Calculated properties

## Ga₃AlO₆ (R3)
HSE06@PBE results
calculated energy gap: 4.7 eV
experiment: Al0.5Ga1.5O3 (alloy, monoclinic beta, C2/m): band gap = 5.15 eV (film, XPS energy loss onset)

## Na2HgO2 (I4/mmm), +1.6% biaxial strain in the (001) plane
GLLB-SC results
calculated energy gap: 3.9 eV

## Si₂GeSn (P-6m2)
r²SCAN results
calculated energy gap: 0.0 eV

## tribarium tungstate (R-3), (0001) biaxial strain, ε = +1.6%
BLYP results
calculated energy gap: 3.1 eV

## hafnium germanate (I4₁/a)
RPBE results
calculated energy gap: 4.1 eV

## CaPbF4 (R-3m)
GW (G0W0@PBE) results
calculated energy gap: 7.0 eV

## Zn2SSe (R3m)
HSE06 results
calculated energy gap: 2.7 eV

## ScInAlN₃ (P3m1), (0001) biaxial strain, ε = +1%
r²SCANh results
calculated energy gap: 2.9 eV

## TaNbP₂ (Imm2), (010) biaxial strain, ε = -1%
HSEsol results
calculated energy gap: 0.0 eV

## wurtzite cadmium selenide
PBEsol results
calculated energy gap: 0.5 eV
experiment: band gap = 1.74 eV (300 K)

## sodium selenite (P321), (0001) biaxial strain, ε = +0.75%
LDA results
calculated energy gap: 3.9 eV

## WC-type niobium nitride
LDA (VWN) results
calculated energy gap: 0.0 eV
experiment: NbN (phase not stated): band gap = 0 eV (a metal, no gap)

## SrSc₂HfO₆ (Imm2), (001) biaxial strain, ε = +1.5%
HSEsol results
calculated energy gap: 5.5 eV

## Sr₃Tc₂O₈ (R-3m), with the lattice vectors of Sr₃Mn₂O₈
LAK results
calculated energy gap: 0.0 eV

## Ca₃AuN (Pm-3m)
LDA results
calculated energy gap: 0.0 eV

## CdHgCl₄, nanosheet
HSE06 results
calculated energy gap: 4.0 eV

## α-PbO2-type titanium dioxide
vdW-DF-C09 results
calculated energy gap: 2.6 eV
experiment: TiO2 (Pbcn): band gap = 3.18 eV (powder, nanostructure, valence-loss EELS and UV-VIS diffuse reflectance)

## NbWS3Te (P3m1), +1.5% biaxial strain in the (0001) plane
r²SCAN+rVV10 results
calculated energy gap: 0.0 eV

## GeSi₃O₈ (P3), (10-10) biaxial strain, ε = +2%
HSE06@PBE results
calculated energy gap: 6.2 eV

## MgCdZn8Se10 (P3m1)
PBEsol results
calculated energy gap: 1.0 eV

## LiRh3 (Imm2)
RPBE results
calculated energy gap: 0.0 eV

## HfZrS₄ (P-3m1), (0001) biaxial strain, ε = +4.5%
GW (G0W0@PBE) results
calculated energy gap: 1.8 eV

## Rb₂CaZnF₆ (P4/mmm)
PBEsol results
calculated energy gap: 4.7 eV

## TiIrSi₄ (R-3m)
PBE results
calculated energy gap: 0.0 eV